DFT results

## Pt<sub>2</sub>GeTe (P3m1)
r2SCAN meta-GGA results
density: 11.61 g/cm³
energy above competing phases: 190 meV/atom
cohesive energy: 4.64 eV/atom
states at Fermi level: 0.45 per eV per atom

## Cu<sub>2</sub>MgLa<sub>2</sub> (P4/mbm)
r2SCAN meta-GGA results
density: 5.78 g/cm³
energy above competing phases: -7 meV/atom
cohesive energy: 3.65 eV/atom
states at Fermi level: 0.92 per eV per atom

## AlRu<sub>4</sub>Si<sub>3</sub> (R3)
r2SCAN meta-GGA results
density: 8.14 g/cm³
energy above competing phases: 74 meV/atom
cohesive energy: 6.00 eV/atom
states at Fermi level: 0.32 per eV per atom

## YHf2W3Re3 (P-3m1)
r2SCAN meta-GGA results
density: 15.82 g/cm³
energy above competing phases: 29 meV/atom
cohesive energy: 7.27 eV/atom
states at Fermi level: 0.45 per eV per atom

## Ca4LaO5 (I4/m)
r2SCAN meta-GGA results
density: 4.33 g/cm³
energy above competing phases: 87 meV/atom
cohesive energy: 5.75 eV/atom
states at Fermi level: 0.20 per eV per atom

## NiS2 (Fd-3m)
r²SCAN+rVV10 results
density: 4.01 g/cm³
energy above competing phases: 122 meV/atom
cohesive energy: 4.02 eV/atom
states at Fermi level: 0.18 per eV per atom
experiment: NiS2 (Pa-3): density 4.45 g/cm³ (pycnometry)

## Pd<sub>4</sub>NaCsGe<sub>4</sub> (Pmc2<sub>1</sub>)
r2SCAN meta-GGA results
density: 6.38 g/cm³
cohesive energy: 3.82 eV/atom
states at Fermi level: 0.116 per eV per atom

## InCdAgS<sub>3</sub> (P1)
r2SCAN meta-GGA results
density: 4.80 g/cm³
energy above competing phases: 14 meV/atom
cohesive energy: 3.17 eV/atom

## SrBaLi<sub>2</sub>Sb<sub>2</sub> (Pmn2<sub>1</sub>)
r²SCAN+rVV10 results
density: 4.62 g/cm³
energy above competing phases: 12 meV/atom
cohesive energy: 3.30 eV/atom

## tantalum oxynitride (TaON) (P2<sub>1</sub>3)
r2SCAN meta-GGA results
density: 11.17 g/cm³
energy above competing phases: 353 meV/atom
cohesive energy: 7.02 eV/atom

## yttrium orthoaluminate (YAlO<sub>3</sub>) (Imma)
r2SCAN meta-GGA results
density: 5.38 g/cm³
cohesive energy: 6.86 eV/atom
experiment: YAlO3 (perovskite, Pnma): density 5.37 g/cm³ (single crystal)

## Y2O3 (R-3c)
r2SCAN meta-GGA results
density: 5.15 g/cm³
energy above competing phases: 50 meV/atom
cohesive energy: 7.17 eV/atom
experiment: Y2O3 (Ia-3): density 5.01 g/cm³ (298 K), cohesive energy 7.21 eV per atom (with the zero-point motion left in, extrapolated to 0 K, from enthalpies of formation and atomisation)

## Ir<sub>3</sub>Te<sub>6</sub>Se<sub>2</sub> (R-3)
r2SCAN meta-GGA results
density: 9.64 g/cm³
energy above competing phases: 97 meV/atom
cohesive energy: 3.88 eV/atom
states at Fermi level: 0.38 per eV per atom

## CsLiCl2 (P4/nmm)
r²SCAN+rVV10 results
density: 3.16 g/cm³
energy above competing phases: 3 meV/atom
cohesive energy: 3.49 eV/atom

## Ga<sub>5</sub>InZr<sub>2</sub> (I4/mmm)
r2SCAN meta-GGA results
density: 7.43 g/cm³
energy above competing phases: 88 meV/atom
cohesive energy: 3.91 eV/atom
states at Fermi level: 0.41 per eV per atom

## GdNiBC (P4/nmm)
r2SCAN meta-GGA results
density: 8.05 g/cm³
energy above competing phases: -17 meV/atom
cohesive energy: 6.14 eV/atom
states at Fermi level: 0.19 per eV per atom